Relaxed structures from a DFT study of GaN (P63mc) with Zr on 1.39% of the Ga sites (6.1×10²⁰ cm⁻³); periodic array of neutral dopants, at the undoped r2SCAN lattice

They can include metastable forms, forms that only their symmetry keeps from distorting, and reference structures, such as a clean host or a free molecule. Many lattices were held, and may come from another functional.

A doped cell (71 Ga, 72 N and 1 Zr atoms), relaxed in r2SCAN on the undoped crystal's lattice:
144
Lattice="0 11.0292 0 -9.5516 5.5146 0 0 0 15.5533" pbc="T T T"
Ga 0 1.838 0.013
N -4.775 4.595 1.948
N -1.604 4.606 1.942
N -6.353 7.357 1.942
N -3.184 7.353 1.943
N 0 7.353 1.948
N -7.948 10.121 1.942
N -4.776 10.11 1.948
N -1.596 10.095 1.942
N -6.368 12.867 1.943
N -3.199 12.872 1.942
N -7.956 15.609 1.942
N 0 1.838 2.008
Ga 0 3.722 2.539
Ga -7.92 6.411 2.539
Ga -1.631 11.926 2.539
Ga -3.186 3.678 2.583
Ga -4.765 6.43 2.581
Ga -1.594 6.445 2.581
Ga -6.365 9.192 2.583
Ga -3.192 9.184 2.581
Ga 0 9.188 2.583
Ga -4.786 11.945 2.581
Ga -7.957 11.959 2.581
Ga -6.359 14.698 2.581
N -3.176 3.672 4.542
N 0 3.791 4.51
N -7.861 6.377 4.51
N -4.752 6.423 4.537
N -1.595 6.459 4.537
N -6.375 9.187 4.542
N -3.204 9.176 4.537
N 0 9.2 4.542
N -4.799 11.938 4.537
N -1.691 11.891 4.51
N -7.957 11.974 4.537
N -6.347 14.691 4.537
Zr 0 1.838 5.132
Ga -4.771 4.593 5.185
Ga -1.623 4.648 5.189
Ga -6.307 7.354 5.189
Ga -3.184 7.353 5.189
Ga 0 7.358 5.185
Ga -4.78 10.107 5.185
Ga -1.621 10.057 5.189
Ga -7.928 10.162 5.189
Ga -6.368 12.867 5.189
Ga -3.245 12.869 5.189
Ga -7.93 15.571 5.189
N -7.958 4.594 7.138
N -4.774 4.595 7.137
N -1.592 4.598 7.138
N -6.365 7.352 7.138
N -3.184 7.353 7.139
N 0 7.354 7.137
N -7.959 10.113 7.138
N -4.777 10.109 7.137
N -1.594 10.109 7.138
N -6.368 12.867 7.139
N -3.186 12.866 7.138
N 0 1.838 7.193
Ga -6.362 3.673 7.786
Ga -3.186 3.677 7.786
Ga 0 3.71 7.814
Ga -7.93 6.417 7.814
Ga -4.769 6.43 7.786
Ga -1.592 6.441 7.786
Ga -6.366 9.192 7.786
Ga -3.19 9.187 7.786
Ga 0 9.189 7.786
Ga -4.782 11.945 7.786
Ga -1.621 11.931 7.814
Ga -7.959 11.956 7.786
N -6.368 3.677 9.733
N -3.182 3.675 9.734
N 0 3.68 9.747
N -7.957 6.432 9.747
N -4.776 6.434 9.733
N -1.592 6.433 9.733
N -6.37 9.19 9.734
N -3.184 9.191 9.733
N 0 9.193 9.734
N -7.96 11.948 9.733
N -4.775 11.948 9.733
N -1.595 11.947 9.747
Ga -3.188 1.84 10.383
Ga 0 1.838 10.381
Ga -4.775 4.595 10.372
Ga -1.596 4.599 10.383
Ga -6.363 7.355 10.383
Ga -3.184 7.353 10.372
Ga 0 7.353 10.372
Ga -7.956 10.113 10.383
Ga -4.776 10.11 10.372
Ga -1.593 10.105 10.383
Ga -6.368 12.867 10.372
Ga -7.959 15.62 10.383
N -3.183 1.837 12.331
N 0 1.838 12.332
N -7.959 4.597 12.331
N -4.775 4.595 12.321
N -1.591 4.595 12.331
N -6.369 7.352 12.331
N -3.184 7.353 12.321
N 0 7.354 12.321
N -7.961 10.11 12.331
N -4.776 10.11 12.321
N -1.592 10.111 12.331
N -6.368 12.867 12.321
Ga -1.591 0.92 12.97
Ga -6.365 3.675 12.958
Ga -3.186 3.677 12.96
Ga 0 3.675 12.97
Ga -7.961 6.434 12.97
Ga -4.774 6.432 12.958
Ga -1.592 6.436 12.958
Ga -6.366 9.192 12.96
Ga -3.186 9.19 12.958
Ga 0 9.189 12.96
Ga -4.778 11.947 12.958
Ga -7.96 11.951 12.958
N -1.59 0.92 14.929
N -6.365 3.675 14.909
N -3.186 3.678 14.911
N 0 3.674 14.929
N -7.962 6.435 14.929
N -4.774 6.432 14.909
N -1.591 6.436 14.909
N -6.365 9.192 14.911
N -3.186 9.19 14.909
N 0 9.188 14.911
N -4.778 11.947 14.909
N -7.96 11.951 14.909
Ga -4.777 4.596 15.546
Ga -1.599 4.601 15.54
Ga -6.359 7.356 15.54
Ga -3.184 7.353 15.543
Ga 0 7.351 15.546
Ga -7.952 10.116 15.54
Ga -4.774 10.111 15.546
Ga -1.593 10.101 15.54
Ga -6.368 12.867 15.543
Ga -3.193 12.871 15.54
Ga -7.958 15.616 15.54
